Simulation summary

PBE+D3(BJ) run on trigonal Pt₃SSe₅ in No. 156, -0.5% axial strain in the [112̄0] direction finished: lattice parameter along the a axis = 3.740 Å, unit cell dimension c = 14.37 Å, crystal density = 9.685 g/cc, average nearest-neighbour interatomic distance = 2.499 Å, minimum distance from Se to its nearest neighbors = 2.506 Å, maximum first-shell bond length around selenium = 2.521 Å
PBE run on TaNb2V2N5 in R3m, at 2 GPa finished: lattice parameter along the a axis = 3.037 Å, unit cell dimension c = 37.29 Å, crystal density = 9.011 g/cc, average nearest-neighbour interatomic distance = 2.134 Å, minimum distance from Ta to its nearest neighbors = 2.168 Å, maximum first-shell bond length around tantalum = 2.171 Å
PBE run on MnFe2Co in C2/m, -3.6% uniaxial strain along [100] finished: lattice parameter along the a axis = 8.218 Å, unit-cell edge length b = 4.019 Å, unit cell dimension c = 5.760 Å, crystal density = 8.345 g/cc, average nearest-neighbour interatomic distance = 2.389 Å, minimum distance from Mn to its nearest neighbors = 2.386 Å
PBEsol run on paraelectric NbLiO₃ finished: lattice parameter along the a axis = 5.184 Å, unit cell dimension c = 13.64 Å, crystal density = 4.642 g/cc, average nearest-neighbour interatomic distance = 1.972 Å, minimum distance from O to its nearest neighbors = 1.971 Å, maximum first-shell bond length around oxygen = 1.979 Å; vs measured: a = 5.138, c = 13.499 Å (diffraction); NbLiO3 (point group 3m, R3c): density = 4.7 g/cm³ (single crystal)
PBE run on cubic AlZr₂Hf in No. 225 finished: lattice parameter along the a axis = 6.937 Å, crystal density = 7.717 g/cc, average nearest-neighbour interatomic distance = 3.004 Å
PBEsol run on triclinic SnGeSeS₃ in No. 1, -1.5% axial strain in the [001] direction finished: lattice parameter along the a axis = 5.736 Å, unit-cell edge length b = 5.844 Å, unit cell dimension c = 6.127 Å, crystal density = 3.866 g/cc, average nearest-neighbour interatomic distance = 2.285 Å, minimum distance from Sn to its nearest neighbors = 2.421 Å
r2SCAN run on Mg3Zn3Al4N8 in C2 finished: lattice parameter along the a axis = 10.75 Å, unit-cell edge length b = 6.781 Å, unit cell dimension c = 5.509 Å, crystal density = 4.045 g/cc, average nearest-neighbour interatomic distance = 1.940 Å, ∠(a, c) of the conventional cell = 91.46 °
r2SCAN run on TiHf2NbC4 in C2/m, -0.8% biaxial strain in the (100) plane finished: lattice parameter along the a axis = 10.66 Å, unit-cell edge length b = 3.174 Å, unit cell dimension c = 5.494 Å, crystal density = 9.901 g/cc, average nearest-neighbour interatomic distance = 2.231 Å, minimum distance from Hf to its nearest neighbors = 2.267 Å
PBE+D3(BJ) run on In3GaTeSe3 in Cm finished: lattice parameter along the a axis = 16.88 Å, unit-cell edge length b = 4.028 Å, unit cell dimension c = 6.992 Å, crystal density = 5.499 g/cc, average nearest-neighbour interatomic distance = 2.623 Å, ∠(a, c) of the conventional cell = 98.47 °
PBEsol run on trigonal Ti₂HfSr₃O₉ in No. 164, +1.5% biaxial strain parallel to (0001) finished: lattice parameter along the a axis = 5.683 Å, unit cell dimension c = 6.799 Å, crystal density = 5.947 g/cc, average nearest-neighbour interatomic distance = 2.128 Å, minimum distance from Ti to its nearest neighbors = 1.952 Å, maximum first-shell bond length around titanium = 1.977 Å
PBE run on orthorhombic MoWNb₂ in No. 35, +1.6% axial strain in the [100] direction finished: lattice parameter along the a axis = 3.278 Å, unit-cell edge length b = 4.558 Å, unit cell dimension c = 9.114 Å, crystal density = 11.35 g/cc, average nearest-neighbour interatomic distance = 2.758 Å, minimum distance from Mo to its nearest neighbors = 2.715 Å
PBE+D3(BJ) run on orthorhombic SnCdO₂ in No. 74 finished: lattice parameter along the a axis = 5.556 Å, unit-cell edge length b = 5.852 Å, unit cell dimension c = 8.389 Å, crystal density = 6.408 g/cc, average nearest-neighbour interatomic distance = 2.216 Å
PBE run on 6H-ZnS finished: lattice parameter along the a axis = 3.849 Å, unit cell dimension c = 18.88 Å, crystal density = 4.007 g/cc, average nearest-neighbour interatomic distance = 2.358 Å; vs measured: a = 3.82, c = 18.71 Å (6H), density = 4.099 g/cm³ (6H)
PBEsol run on rhombohedral ZnCd₄Te₅ in No. 160 finished: lattice parameter along the a axis = 4.527 Å, unit cell dimension c = 55.67 Å, crystal density = 5.813 g/cc, average nearest-neighbour interatomic distance = 2.755 Å
LDA run on rhombohedral CdK₄P₂ in No. 166, +1% axial strain in the [0001] direction finished: lattice parameter along the a axis = 5.500 Å, unit cell dimension c = 26.74 Å, crystal density = 2.351 g/cc, average nearest-neighbour interatomic distance = 2.859 Å, minimum distance from P to its nearest neighbors = 2.375 Å, maximum first-shell bond length around phosphorus = 2.375 Å; vs measured: unstrained CdK4P2 (R-3m): a = 5.681 Å (single crystal, single-crystal X-ray diffraction)
PBE run on tetragonal SnNa₄S₄ in No. 114, +1% axial strain in the [110] direction finished: lattice parameter along the a axis = 7.976 Å, unit cell dimension c = 6.979 Å, crystal density = 2.536 g/cc, average nearest-neighbour interatomic distance = 2.602 Å, minimum distance from S to its nearest neighbors = 2.429 Å, maximum first-shell bond length around sulfur = 2.429 Å; vs measured: unstrained SnNa4S4 (P-421c): a = 7.847, c = 6.958 Å (powder X-ray diffraction); unstrained SnNa4S4 (tetragonal, P-421c): density = 2.64 g/cm³ (experimental density)